Computed values

According to HSE06 hybrid DFT, Fe2O3 (Pnnm) has a theoretical VBM–CBM gap of 3.84 eV. When Fe2O3 (α) is measured, the band gap is 2.2 eV (n-type).
According to r2SCAN meta-GGA, In14Ge6TeS28 (P-1) has a theoretical VBM–CBM gap of 1.13 eV.
According to HSE06 hybrid DFT, Ba2In2O5 (I4122) has a theoretical VBM–CBM gap of 1.60 eV. Experimentally, Ba2In2O5 (Ima2) has an optical gap of 2.94 eV (at an unstated temperature, by diffuse reflectance spectroscopy, on a polycrystal).
At the G0W0 with spin-orbit coupling level, orthorhombic ZnGeN2 (Pna21) shows a theoretical VBM–CBM gap of 3.40 eV. In the lab, it shows a band gap of 3.2 eV.
According to r2SCAN meta-GGA, RbInHfO4 (P21/m) has a theoretical VBM–CBM gap of 3.54 eV.
At the HSE06+D3 level, WS2 (P-6m2) shows a theoretical VBM–CBM gap of 1.77 eV. In the lab, WS2 (P-6m2) shows an optical gap of 2.0 eV (film, 1 layer, photoluminescence).
According to HSEsol, Ag16In16PSe15S15At (P1) has a theoretical VBM–CBM gap of 0.92 eV.
According to HSE06 hybrid DFT, Mg2Cr8Ir4Pd9Ag (Pm) has a theoretical VBM–CBM gap of 0.00 eV.
At the HSE06 hybrid DFT level, La2Zr2O5S2 (I4/mmm) shows a theoretical VBM–CBM gap of 3.27 eV.
At the HSE06 hybrid DFT level, InGa2Te3 (C2/m) shows a theoretical VBM–CBM gap of 1.52 eV.
According to HSE06 hybrid DFT, Na2W2O7 (Cmce) has a theoretical VBM–CBM gap of 5.42 eV.
At the HSE06 hybrid DFT level, Mg2HfO4 (P4122) shows a theoretical VBM–CBM gap of 6.59 eV.